First-principles data

Calculations on wurtzite LiF (space group P63mc) with DFT (PBEsol) yield a calculated E$_g$ of 7.6 eV. Experiment gives LiF (Fm-3m) a band gap of 14.2 eV (single crystal, direct).

With DFT (r2SCAN), we obtain for GeZnO$_2$ (space group P3m1, trigonal) a calculated E$_g$ of 0.5 eV.

With DFT (PBEsol), we obtain for ZnSiN$_2$ (space group P3m1, trigonal) a calculated E$_g$ of 0.8 eV.

Calculations on NaSnP (space group P63mc) with DFT (PBEsol) yield a calculated E$_g$ of 0.6 eV. When it is measured, the optical gap is 0.95 eV (from a Tauc plot for an indirect gap, at an unstated temperature, by diffuse reflectance).

With DFT (PBEsol), we obtain for In$_3$GaAlSb$_5$ (space group P1, triclinic) (P1-type order, 47% pairs of dissimilar atoms) a calculated E$_g$ of 0.0 eV.

Calculations on Ge$_3$Si$_3$N$_8$ (space group P$\bar{6}$, hexagonal) with DFT (PBE) yield a calculated E$_g$ of 3.3 eV.

With DFT (PBEsol), we obtain for AgCu$_4$Al$_5$ (space group C2/m, monoclinic) (+3.6% [010] uniaxial strain) a calculated E$_g$ of 0.0 eV.

With HSE06@PBE, we obtain for In$_2$BN$_3$ (space group Cmc2$_1$, orthorhombic) a calculated E$_g$ of 2.0 eV.

With WC, we obtain for InGaAlN$_3$ (space group Cm, monoclinic) ((001) in-plane biaxial strain of -0.5%) a calculated E$_g$ of 1.4 eV.

Calculations on InAl2Sb3 (space group P3m1) (+1% uniaxial strain along [0001], other dimensions held) with HSE06@PBE yield a calculated E$_g$ of 1.3 eV.

Calculations on PbP (space group C2/m) with hybrid DFT (HSE06) yield a calculated E$_g$ of 0.0 eV.

With PBE+D3(BJ), we obtain for Mo3ReS8 (space group P-6m2) ((0001)-plane biaxial strain: +2.4%, cell clamped out of plane) a calculated E$_g$ of 0.0 eV.

With DFT (PBEsol), we obtain for tetragonal InTe (space group I4/mcm) (at 2 GPa) a calculated E$_g$ of 0.0 eV. As measured, InTe (I4/mcm) at ambient pressure has a band gap of 0.22 eV (polycrystal, optical absorption).

With DFT (PBE), we obtain for Fe$_3$CoPt$_3$Ni$_5$ (space group Pmm2, orthorhombic) a calculated E$_g$ of 0.0 eV.

Calculations on InAlSb2 (space group P3m1) with GW (G₀W₀@LDA) yield a calculated E$_g$ of 0.9 eV.

Calculations on TiSiO$_4$ (space group P2, monoclinic) (+0.8% [010] uniaxial strain) with hybrid DFT (HSE06) yield a calculated E$_g$ of 5.7 eV.

Calculations on SnGe$_3$Si$_2$N$_8$ (space group Pm, monoclinic) (+1.6% [100] uniaxial strain) with DFT (PBEsol) yield a calculated E$_g$ of 2.1 eV.

With mBJ, we obtain for YSc4N5 (space group C2/m) (-1% biaxial strain in the (001) plane) a calculated E$_g$ of 1.0 eV.

Calculations on In$_3$NAs$_2$ (space group Imm2, orthorhombic) with HSE03 yield a calculated E$_g$ of 0.0 eV.

With B3LYP, we obtain for TiPtSi (space group F$\bar{4}$3m, cubic) a calculated E$_g$ of 2.1 eV.

Calculations on SnSi$_4$ (space group R3m, rhombohedral) ((0001) in-plane biaxial strain of +1.2%) with hybrid DFT (HSE06) yield a calculated E$_g$ of 0.7 eV.

With DFT (PBEsol), we obtain for orthorhombic BaCl$_2$ a calculated E$_g$ of 4.9 eV.

Calculations on GaAlN$_2$ (space group P3m1, trigonal) (-2% [1$\bar{1}$00] uniaxial strain) with DFT (PBE) yield a calculated E$_g$ of 2.5 eV.

With DFT (PBE), we obtain for LiFeCl$_4$ (space group Cmmm, orthorhombic) (remark: not the ground state; doubtful: the gap is so narrow that the bands may be crossed or inverted) a calculated E$_g$ of 0.1 eV.

Calculations on SnSi$_4$C$_5$ (space group P3m1, trigonal) with GW (G₀W₀@PBE) yield a calculated E$_g$ of 1.3 eV.

With DFT (r2SCAN), we obtain for TaC (space group P3m1, trigonal) (under an applied pressure of 8 GPa) a calculated E$_g$ of 0.0 eV.

With HSEsol, we obtain for TiSn$_2$S$_2$Se$_4$ (space group P3m1, trigonal) ([11$\bar{2}$0] axis strained by +2%, remaining dimensions unchanged) (remark: doubtful: the step to a band edge, which was taken from another method's bands, may not hold here) a calculated E$_g$ of 0.5 eV.

With DFT (r2SCAN), we obtain for Cu2InAlO4 (space group P-3m1) (+3.6% uniaxial strain along [1-100], other dimensions held) a calculated E$_g$ of 1.0 eV.

With DFT (r2SCAN), we obtain for MgZnSSe (space group P3m1, trigonal) a calculated E$_g$ of 2.4 eV.

Calculations on WMo$_3$S$_3$Te$_5$ (space group Cm, monoclinic) (+3.6% shear, axes [010] and [001]) with HSEsol yield a calculated E$_g$ of 0.9 eV.

Calculations on Rb$_3$NbSe$_4$ (space group I$\bar{4}$2m, tetragonal) with DFT (PBE) yield a calculated E$_g$ of 2.0 eV.

Calculations on Hg$_3$Zn$_3$S$_5$Se (space group P3m1, trigonal) ((0001) in-plane biaxial strain of +2%) with hybrid DFT (HSE06) yield a calculated E$_g$ of 0.7 eV.